DFT results

compound & symmetry & theory & remark & cell volume per atom [Å3/atom] & experiment \\
\hline
hexagonal Y$_3$Rh$_2$Au$_3$ & P$\bar{6}$2m & MACE-MPA-0 (machine-learned potential) & - & 21 & - \\
tetragonal ordered Cs$_{0.5}$K$_{0.5}$HBr$_2$ & I422 & DFT-PBEsol & - & 31 & - \\
Ag1 Ba1 Bi1 S3 & No. 11 & hybrid DFT (HSE06) & - & 26 & - \\
triclinic potassium trichloride (KCl$_3$) & P$\bar{1}$ & DFT (r2SCAN) & - & 32 & - \\
monoclinic MgLu$_3$Rh$_3$ZnCu & Pm & DFT (r2SCAN) & - & 18 & - \\
orthorhombic aluminum selenide (Al$_2$Se$_3$) & Cmc2$_1$ & rVV10 & - & 24 & Al2Se3 (Cc): volume = 24.63 Å³/atom (diffraction) \\
TiNb3S8 & P-3m1 & GFN1-xTB (tight binding) & doubtful: it relaxed to a cell whose proportions differ from the given one's by over 8% & 16 & - \\
orthorhombic MgHf$_2$Ti$_3$Ni$_6$ & Immm & MACE-MPA-0 (machine-learned potential) & - & 15 & - \\
orthorhombic triiron aluminide (Fe$_3$Al) & Immm & DFT-PBEsol & - & 11 & - \\
tetragonal ordered CoIn$_{0.2}$Al$_{0.8}$ & P4/mmm & MACE-MPA-0 (machine-learned potential) & - & 12 & - \\
monoclinic Sc$_6$As$_2$S & C2/m & optB88-vdW & - & 20 & - \\
rhombohedral Sc$_2$AsSe & R$\bar{3}$m & DFT (r2SCAN) & - & 21 & - \\